Computed values

Ni1 Rh3 Si8 (No. 221); r2SCAN; elastic shear modulus: 49 GPa; elastic modulus (E): 133 GPa
orthorhombic InVO4; r2SCAN+U; elastic shear modulus: 45 GPa; elastic modulus (E): 115 GPa
LiMg2SbP (Cmcm); LDA; elastic shear modulus: 27 GPa; elastic modulus (E): 68 GPa
B2 W0.5Mo0.5; r2SCAN; elastic shear modulus: 143 GPa; elastic modulus (E): 371 GPa
Ag1 Mg1 Sb1 (No. 120); r2SCAN+rVV10; elastic shear modulus: 21 GPa; elastic modulus (E): 58 GPa; vs experiment: Ag1 Mg1 Sb1 (I-4c2): Young's modulus 55 GPa (polycrystal, nanostructure, indentation)
Au3 Cs1 S2 (No. 164); r2SCAN; elastic shear modulus: 5 GPa; elastic modulus (E): 13 GPa
ordered CuGa0.5Al0.5Se2 (No. 121); r2SCAN; elastic shear modulus: 31 GPa; elastic modulus (E): 82 GPa
KBaPb2Hf2TiTaS12 (P-1); r2SCAN; elastic shear modulus: 25 GPa; elastic modulus (E): 61 GPa
B2 Mg1 Ni3 (No. 180); r2SCAN; elastic shear modulus: 97 GPa; elastic modulus (E): 252 GPa
Cu2ZrTe3 (C2/m); r2SCAN+rVV10; elastic shear modulus: 26 GPa; elastic modulus (E): 66 GPa
LiCu2Si (Fm-3m); PBEsol; elastic shear modulus: 62 GPa; elastic modulus (E): 159 GPa
Ir1 Ni4 Ta2 (No. 12); r2SCAN; elastic shear modulus: 94 GPa; elastic modulus (E): 251 GPa
Br5 Sn2 Tl1 (No. 140); r2SCAN+rVV10; elastic shear modulus: 11 GPa; elastic modulus (E): 28 GPa
AgRh2Ir3Sb4Te2Se6 (P-3); r2SCAN+rVV10; elastic shear modulus: 68 GPa; elastic modulus (E): 173 GPa
Mn1 Sn2 (No. 140); r2SCAN; elastic shear modulus: 41 GPa; elastic modulus (E): 99 GPa
O31 Ti16 (No. 8); r2SCAN+U; elastic shear modulus: 96 GPa; elastic modulus (E): 247 GPa
beta-VO(PO4); r2SCAN+U; elastic shear modulus: 38 GPa; elastic modulus (E): 91 GPa
La2NiO4 (Immm); r2SCAN+U; elastic shear modulus: 63 GPa; elastic modulus (E): 165 GPa
Ir1 Rh2 (No. 71); r2SCAN; elastic shear modulus: 188 GPa; elastic modulus (E): 470 GPa
Sr3Cr2O5 (Immm); r2SCAN; elastic shear modulus: 73 GPa; elastic modulus (E): 180 GPa
Ag5 O4 P1 Se1 (No. 129); r2SCAN+rVV10; elastic shear modulus: 23 GPa; elastic modulus (E): 64 GPa
ordered K1.5Na0.5TeO3 (No. 147); r2SCAN; elastic shear modulus: 16 GPa; elastic modulus (E): 40 GPa
B4 Hf2 Sn1 Ti1 (No. 166); PBEsol; elastic shear modulus: 104 GPa; elastic modulus (E): 265 GPa
Be7SiN6 (P42/nnm); r2SCAN; elastic shear modulus: 194 GPa; elastic modulus (E): 450 GPa
Ge1 Se1 (No. 12); r2SCAN; elastic shear modulus: 7 GPa; elastic modulus (E): 18 GPa
La3 Si8 Th1 (No. 21); r2SCAN; elastic shear modulus: 37 GPa; elastic modulus (E): 98 GPa
Sb4 Th3 (No. 220); r2SCAN; elastic shear modulus: 45 GPa; elastic modulus (E): 113 GPa
Cd1 Ga2 N4 Sn1 (No. 31); r2SCAN; elastic shear modulus: 76 GPa; elastic modulus (E): 196 GPa
ZnGa10Al2As2Se13 (Cm); r2SCAN+rVV10; elastic shear modulus: 24 GPa; elastic modulus (E): 60 GPa
Al1 Ca1 Ge2 Zn1 (No. 156); r2SCAN; elastic shear modulus: 29 GPa; elastic modulus (E): 74 GPa
ordered Mg0.8Cd0.2Zn3Cu3Ag (No. 166); r2SCAN; elastic shear modulus: 33 GPa; elastic modulus (E): 89 GPa
BeGa2Se4 (I-4); r2SCAN+rVV10; elastic shear modulus: 35 GPa; elastic modulus (E): 86 GPa